Simulation summary

rVV10 predicts that W3MoS7Se (Pm) has a calculated widest gap near the Fermi level of 0.807 eV and a calculated gap between filled and empty levels of 0.807 eV. DD-RSH-CAM predicts that tin titanium oxide (Sn2TiO4) (P42/mbc) has a calculated widest gap near the Fermi level of 2.328 eV and a calculated gap between filled and empty levels of 2.328 eV. When Sn2TiO4 (P42/mbc) is measured, the band gap is 1.5 eV (powder, surface photovoltage spectroscopy). DFT (PBEsol) predicts that the Tl_Cd defect in a sheet of cadmium bromide (CdBr2) (1 of 12 replaced) has a calculated widest gap near the Fermi level of 1.972 eV and a calculated gap between filled and empty levels of 0.151 eV. r2SCAN meta-GGA gives the Si_N defect in sodium tantalum nitride (NaTaN2) (I-42d) (1 of 16 replaced) a calculated widest gap near the Fermi level of 0.790 eV and a calculated gap between filled and empty levels of 0.713 eV. HSE06 hybrid DFT gives lead oxide (Pb3O4) (Pbam) a calculated widest gap near the Fermi level of 1.873 eV and a calculated gap between filled and empty levels of 1.873 eV. Experiment gives Pb3O4 (P42/mbc) a band gap of 2.1 eV (n-type). r2SCAN50 gives Ga2AsSb (Pmn21) a calculated widest gap near the Fermi level of 3.055 eV and a calculated gap between filled and empty levels of 3.055 eV. In experiments on GaAs0.5Sb0.5 (alloy, F-43m), the band gap is 0.81 eV. N12-SX predicts that tin fluoride (Sn3F8) (P21/c) has a calculated widest gap near the Fermi level of 4.569 eV and a calculated gap between filled and empty levels of 4.569 eV. r2SCAN meta-GGA gives a neutral S interstitial in CdZnS2 (F-43m) (32-atom cell) a calculated widest gap near the Fermi level of 1.417 eV and a calculated gap between filled and empty levels of 1.417 eV. HSE06 hybrid DFT gives Se substituting for I (next to 2 Ga, 3 K and 1 Na) in K2NaGaI4 (P2/m) (12.5% Se) a calculated widest gap near the Fermi level of 1.857 eV, a calculated gap between filled and empty levels of 0.928 eV, a net spin moment of the cell of 1 μB and a largest spin moment on one atom of 0.262 μB. DFT-LDA gives the Bi_P defect in MgGeP2 (I-42d) (3.12% Bi substitution) a calculated widest gap near the Fermi level of 1.307 eV and a calculated gap between filled and empty levels of 1.307 eV. Measurements on undoped MgGeP2 (sphalerite, F-43m) find a band gap of 2.0 eV. HSE06 hybrid DFT predicts that the Ca_Gd defect (site 2 of 3) in monoclinic Gd2O3 (C2/m) (1 of 12 replaced) has a calculated widest gap near the Fermi level of 4.723 eV, a calculated gap between filled and empty levels of 0.162 eV, a net spin moment of the cell of 76 μB and a largest spin moment on one atom of 6.862 μB. Experiment gives Gd2O3 (C2/m) an optical gap of 5.1 eV (roughly, at an unstated temperature, by electron energy-loss spectroscopy, on a thinned polycrystal). BEEF-vdW predicts that the Ni_Cr defect in HCrO2 (Pc) (1 of 12 replaced) (remark: doubtful: the moment doesn't fit the electron count, so bands are partly filled on this k-mesh) has a calculated widest gap near the Fermi level of 1.185 eV and a calculated gap between filled and empty levels of 0.000 eV. Measurements on HCrO2 (phase not stated) find an optical gap of 3.0 eV (n-type inner layer of passive film on Cr, pH 8.5 buffer, photocurrent spectroscopy).